With DFT-PBE, we obtain for PbGe2S3 in P-3m1 (remark: doubtful: the gap is so narrow that the bands may be crossed or inverted) a calculated E_gap of 0.02 eV.
With PBE+D3(BJ), we obtain for IGZO in R3m (-2% strain applied along the [11-20] axis) a calculated E_gap of 1.31 eV. Measurements on unstrained InGaZnO4 (R-3m) find a band gap of 3.5 eV (single crystal).
Calculations on magnesium telluride in P6_422 with DFT-r2SCAN yield a calculated E_gap of 2.35 eV. Measurements on MgTe (phase not stated) find a band gap of 3.49 eV.
Calculations on LaYGeI2 in R3m with DFT-HSE06 yield a calculated E_gap of 0.64 eV.
Calculations on Ge5S2Se3 in R-3m with PW91 yield a calculated E_gap of 0.00 eV.
With DFT-PBEsol, we obtain for Pb2Sn8Se5Te5 in Cm (ε_biax = -2.4% in the (001) plane, all other strains zero) a calculated E_gap of 0.00 eV.
Calculations on TiPtS4 in P2/m with DFT-HSE06 yield a calculated E_gap of 0.91 eV.
With HSE06@PBE, we obtain for 2H-AgInO2 in P63/mmc (-1% biaxial strain in the (0001) plane) a calculated E_gap of 1.42 eV. As measured, unstrained AgInO2 (3-layer polytype, R-3m) has a band gap of 2.05 eV (powder, diffuse reflectance).
Calculations on HfSn3O8 in C222 ((001) plane strained biaxially by -0.75%) with mBJ yield a calculated E_gap of 4.43 eV.
With DFT-PBEsol, we obtain for HfSiC2 in P6_3mc a calculated E_gap of 1.01 eV.
With DFT-PBEsol, we obtain for rutile vanadium dioxide (at 10 gigapascals) a calculated E_gap of 0.00 eV. As measured, VO2 (phase not stated) at ambient pressure has a band gap of 0.6 eV (insulating phase).
Calculations on BiScSTe2 in R3m with DFT-HSE06 yield a calculated E_gap of 0.84 eV.
With HSE06@PBE, we obtain for a sheet of Ge2SSe a calculated E_gap of 1.39 eV.
Calculations on tetragonal germanium dioxide with GLLB-SC yield a calculated E_gap of 3.44 eV. Experimentally, GeO2 (P42/mnm) has a band gap of 4.6 eV (rutile, single crystal, spectroscopic ellipsometry).
Calculations on Cs2IBr in R-3m with PBE0@PBE yield a calculated E_gap of 5.56 eV.
Calculations on cubic cadmium selenide in F-43m (-1% strain applied along the [110] axis) with DFT (LDA) yield a calculated E_gap of 0.33 eV. Measurements on unstrained CdSe (zincblende, F-43m) find a band gap of 1.7 eV (300 K).
Calculations on MgHgZn2O4 in P3m1 ([0001], [1-100] shear strain component = +2.25%) with DFT-PBE (remark: doubtful: the gap is so narrow that the bands may be crossed or inverted) yield a calculated E_gap of 0.04 eV.
With PBE0, we obtain for aluminum antimonide a calculated E_gap of 2.40 eV. In experiments on it, the band gap is 1.62 eV (zincblende).
Calculations on InAl2GaS6 in R3 ((11-20) plane strained biaxially by +2.4%) with HSE06@PBE yield a calculated E_gap of 2.51 eV.
Calculations on In4GaP5 in Imm2 (+1.5% strain applied along the [001] axis) with GLLB-SC yield a calculated E_gap of 1.53 eV. Measurements on unstrained Ga0.2In0.8P (alloy, F-43m) find a band gap of 1.54 eV (single crystal, 300 K, direct, absorption).
Calculations on NiAs-type barium oxide ((0001) plane strained biaxially by +0.5%) with GW (G0W0@PBEsol) yield a calculated E_gap of 3.66 eV. Experiment gives unstrained BaO (rocksalt, Fm-3m) a band gap of 4.0 eV.
Calculations on GeSi5 in C2/m (-3% strain applied along the [010] axis) with r2SCAN0 yield a calculated E_gap of 1.33 eV.
Calculations on sodium disulfide in Fm-3m with DFT-PBEsol yield a calculated E_gap of 0.00 eV.
Calculations on SnBi in Fm-3m with DFT-PBEsol yield a calculated E_gap of 0.00 eV.